CuGaO2 (space group P3m1)
functional: SevenNet-l3i5 (machine-learned potential)
bulk modulus: 114 GPa
experiment: CuGaO2 (delafossite, R-3m): bulk modulus = 202 GPa (powder)

rock-salt CuO
functional: PBEsol
bulk modulus: 207 GPa

tetragonal Rb3ZnCl5 (space group No. 140)
functional: PET-OMat-S (machine-learned potential)
bulk modulus: 12 GPa

L12 Au3Ag (space group Pm-3m)
functional: r2SCAN
bulk modulus: 140 GPa

rhombohedral Zr2Co2PSb (space group No. 160)
functional: PET-OMat-S (machine-learned potential)
bulk modulus: 145 GPa

SnSi5Ge6 (space group Cm)
functional: MACE-MPA-0 (machine-learned potential)
bulk modulus: 69 GPa

tetragonal Ba3Bi2O6 (space group No. 139)
functional: MACE-MPA-0 (machine-learned potential)
bulk modulus: 67 GPa

orthorhombic Cr2MoO9 (space group No. 65)
functional: PET-OMat-S (machine-learned potential)
bulk modulus: 101 GPa

B4 ZnO
functional: PBE+D3(BJ)
bulk modulus: 138 GPa
experiment: bulk modulus = 138.9 GPa (zincite, polycrystal, 298 K, isothermal, 99% dense, ultrasonic interferometry)

trigonal ordered Mg0.5Zn0.5O (space group No. 156)
functional: PBE
bulk modulus: 121 GPa

MgZn4S5 (space group R3m)
functional: PET-OMat-S (machine-learned potential)
bulk modulus: 66 GPa

monoclinic ordered W0.5Mo0.5Si2 (space group No. 3)
functional: PET-OMat-S+D3(BJ) (machine-learned potential)
bulk modulus: 226 GPa

trigonal Cd5HgSe2Te4 (space group No. 156)
functional: Stillinger-Weber (force field)
bulk modulus: 46 GPa

cubic MgZnAl4O8 (space group No. 216)
functional: rigid-ion Morse (force field)
bulk modulus: 219 GPa

tetragonal Al3SbAs2 (space group No. 119)
functional: PET-OMat-S (machine-learned potential)
bulk modulus: 60 GPa

orthorhombic HfSnO4 (space group No. 65)
functional: PBE
bulk modulus: 180 GPa

hexagonal AuCoIn (space group No. 194)
functional: SevenNet-l3i5 (machine-learned potential)
bulk modulus: 129 GPa

rock-salt HfC
functional: PBE
bulk modulus: 238 GPa
experiment: bulk modulus = 241 GPa (298 K)

rhombohedral AgGaO2 (space group No. 166), fixed AgInO2 cell
functional: PET-MAD-S 1.6 (machine-learned potential)
bulk modulus: 55 GPa
experiment: AgGaO2 (3-layer polytype, R-3m): bulk modulus = 169 GPa (powder, synchrotron XRD to 9.7 GPa)

trigonal FeCo2Si6 (space group No. 164)
functional: SevenNet-l3i5 (machine-learned potential)
bulk modulus: 182 GPa

tetragonal In2NAs (space group No. 115)
functional: PBEsol
bulk modulus: 83 GPa

monoclinic MoNbVSi6 (space group No. 3)
functional: SevenNet-l3i5 (machine-learned potential)
bulk modulus: 186 GPa

cubic TaMo3C4 (space group No. 221)
functional: PBE
bulk modulus: 330 GPa

hexagonal Zn2InAlO5 (space group No. 194)
functional: SevenNet-l3i5 (machine-learned potential)
bulk modulus: 155 GPa